| crystal | symmetry | case | measured | theory | remark | result |
|---|---|---|---|---|---|---|
| α-germanium telluride | R3m, No. 160 | - | shear modulus 20 GPa (resonant ultrasound spectroscopy at room temperature), Young's modulus 58.5 GPa (rhombohedral, ceramic, 300 K, derived from ultrasonic sound velocities), Poisson's ratio 0.27 (resonant ultrasound spectroscopy at room temperature) | vdW-DF2 | - | aggregate shear modulus 11.7 GPa; effective isotropic Young modulus Y 29.7 GPa; Poisson coefficient ν in the isotropic approximation 0.265; elastic constant C11 56.8 GPa; elastic constant C12 16.4 GPa; elastic constant C13 13.7 GPa |
| RbLuMnSe3 | Cmcm, No. 63 | - | - | r2SCAN+SOC | - | orbital contribution to the Mn magnetic moment with spins oriented along [0.04 1 0] 0.022 μB; m_orb(Mn) for M ∥ [1 0 0] 0.021 μB |
| LiVSi2O6 | P21/c | - | - | r2SCAN+SOC | - | MCA constant 0.0095 MJ/m³; magneto-crystalline anisotropy energy E_MCA 0.0061 meV per magnetic atom |
| CaIr6Ga12 | R-3m, No. 166 | Ir-193 Mossbauer data | - | r²SCAN | - | Ir quadrupole splitting 1.76 mm/s; Ir-site V_zz 10.0 ×10²¹ V/m²; asymmetry parameter η of the Ir EFG tensor 0.95 |
| WFe3Ir4 | C2/m, No. 12 | - | - | r2SCAN+SOC | - | MCA constant 1.68 MJ/m³; magneto-crystalline anisotropy energy E_MCA 0.38 meV per magnetic atom; magnetic anisotropy field H_K 13 T; magnetic hardness parameter 4.39; upper limit of the energy product 22 kJ/m³ |
| orthorhombic Pd7Se4(010) on cubic GeTe(110) | - | - | - | r2SCAN+rVV10 | - | interface dipole (ID) 0.32 eV |
| zircon dysprosium vanadate | - | r2SCAN-optimized structure | optical gap 3.72 eV (roughly, at an unstated temperature, by diffuse reflectance, on a polycrystal) | G₀W₀@HSE06 | 4f levels left out | calculated smallest direct gap 5.25 eV |
| La8IrSn2 | C2/m, No. 12 | Ir-193 Mossbauer data | - | r²SCAN | - | Ir quadrupole splitting 4.07 mm/s; Ir-site V_zz 25.1 ×10²¹ V/m²; asymmetry parameter η of the Ir EFG tensor 0.55 |
| PaCl5 (protactinium pentachloride) | C2/c, No. 15 | mobile holes (h⁺) | - | r2SCAN+SOC | - | (S²σ/τ)_max at T = 300 K 6.2 ×10¹⁰ W/(m K² s); (S²σ/τ)_max at T = 600 K 10 ×10¹⁰ W/(m K² s); (S²σ/τ)_max at T = 900 K 12 ×10¹⁰ W/(m K² s) |
| Ba3TiNb2O9 | P-3m1, No. 164 | - | - | r2SCAN+U | - | u_rms of O along c at 298 K 0.075 Å; rms vibrational amplitude of oxygen in a direction perpendicular to c at 298 K 0.075 Å |
| Ca3Pu2TiN6 | Cm, No. 8 | - | - | r²SCAN | - | volume 14.0 Å³ per atom |
| YPtCu | P-6m2 | - | - | r²SCAN | - | Pt-site V_zz 17.7 ×10²¹ V/m²; asymmetry parameter η of the Pt EFG tensor 0.00 |
| Sr4SnTe5 | I4/mmm, No. 139 | - | - | r2SCAN+rVV10 shifted to the HSE06 gap | - | real part of the complex refractive index at 589 nm 2.36 |
| Ba2VN3 | Cmce | interstitial Ba | - | r2SCAN with HSE06 band edges | further charges may be stable | (2+/+) charge transition level below the CBM 0.18 eV |
| K3Ge(OH)S3·H2O | P-1 | S on O's site, site 2i at 0.4 0.0 0.29, in equilibrium with the phases into which the crystal would decompose | - | r2SCAN with HSE06 band edges | further charges may be stable | formation energy at the VBM for charge state +1 -0.02 eV; formation energy at the VBM for charge state 0 0.83 eV |
| orthorhombic perovskite-type LaScO3(010) covered by W(110) | - | - | - | r2SCAN+rVV10 | this method failed a lab check: a work of adhesion's change between two substrates | work of separation 1.46 J/m²; effective work of adhesion min(W_sep, 2γ_metal) 1.46 J/m²; wetting angle θ 129 deg |
| Pm-3m Ba3SnO(110) on I-43d Bi4Ge3O12(110) | - | - | - | r2SCAN+rVV10 with HSE06 band edges | this method failed a lab check: a barrier's change between two metals on one substrate | n-type SBH 1.73 eV |
| La2Ir2Zn | C2/c, No. 15 | - | - | r²SCAN | - | magnitude of C_Q(Ir) 698 MHz; Ir NQR frequency ν_NQR (highest line) 395 MHz |
| AuSnTe3 | P-1 | 197Au Mössbauer spectrum | - | r2SCAN+rVV10 | - | Au quadrupole splitting 2.51 mm/s; Au-site V_zz 22.8 ×10²¹ V/m²; asymmetry parameter η of the Au EFG tensor 0.48 |
| Ba2PtGa3 | Pmm2 | - | - | r²SCAN | - | Pt-site V_zz 29.6 ×10²¹ V/m²; asymmetry parameter η of the Pt EFG tensor 0.26 |
| NbV2Sb | Ama2, No. 40 | - | - | r2SCAN+SOC | - | MCA constant 0.0002 MJ/m³; magneto-crystalline anisotropy energy E_MCA 0.0001 meV per magnetic atom |
| CaPd4AuSn2 | R-3m | - | - | r²SCAN | - | Au-site V_zz -4.06 ×10²¹ V/m²; asymmetry parameter η of the Au EFG tensor 0.00 |
| Ni3Pt2 | R-3m, No. 166 | - | - | r²SCAN | - | reflectance at a wavelength of 450 nm 68 %; reflectance at a wavelength of 550 nm 72 %; reflectance at a wavelength of 633 nm 74 %; reflectance at a wavelength of 650 nm 74 % |
| Pu2(CN2)N2 | P-3m1, No. 164 | - | - | r²SCAN | - | 6d-projected electron count per Pu site in the occupied bands 1.5; Pu 6d-band center vs. VBM (occupied states) -3.61 eV; 5f-projected electron count per Pu site in the occupied bands 4.9; Pu 5f-band center vs. VBM (occupied states) -1.35 eV; 2p-projected electron count per C site in the occupied bands 1.9; C 2p-band center vs. VBM (occupied states) -6.33 eV |
| C14H11BrClNO | P-1 | - | - | r2SCAN+rVV10 shifted to the HSE06 gap | - | V_d 5.8 |
| tetragonal perovskite calcium manganite | - | - | - | r²SCAN | - | paramagnetic Curie–Weiss temperature -234 K |
| RbHfF5 | Cmce, No. 64 | tantalum incorporated on the hafnium sublattice, growth conditions giving the lowest defect formation energy | - | r2SCAN with HSE06 band edges | - | formation energy at the VBM for charge state +1 -5.45 eV; formation energy at the VBM for charge state 0 1.01 eV; formation energy at the VBM for charge state -1 9.39 eV |
| Y2ZrCo2 | P4/mbm, No. 127 | - | - | r2SCAN+SOC | - | MCA constant 0.27 MJ/m³; magneto-crystalline anisotropy energy E_MCA 0.086 meV per magnetic atom |
| Si3N4 glass | - | ruthenium incorporated on the silicon site | - | HSE | this method missed its lab check in oxides; a learned potential made the glass | standard deviation over sites of the vertical charge transition level above the VBM, charge -2 to -1 0.38 eV |
| Ti2CoNi | Amm2, No. 38 | - | - | r2SCAN+SOC | - | MCA constant 0.0040 MJ/m³; magneto-crystalline anisotropy energy E_MCA 0.0013 meV per magnetic atom |
| hexagonal CaTa4O11(10-12) on hexagonal GaN(10-10) | - | - | - | r2SCAN+rVV10 | - | work of separation 1.20 J/m²; interface dipole (ID) 0.07 eV |
| Ta3S2 | Aem2, No. 39 | n-type conduction | - | r2SCAN+SOC | The undoped crystal's own electrons and holes change the coefficient by 10 μV/K or more up to 10²⁰ per cm³ at 300 K, up to 10²⁰ at 600 K and up to 10²¹ at 900 K, and the second set's often at heavier doping and lower temperature too. Those values, of which some even have their sign reversed, hang on the overlap, and on giving electrons and holes the same relaxation time. r2SCAN can close a real gap | thermoelectric power at 900 K and a carrier density of 1e+20 cm⁻³ -3 μV K⁻¹ |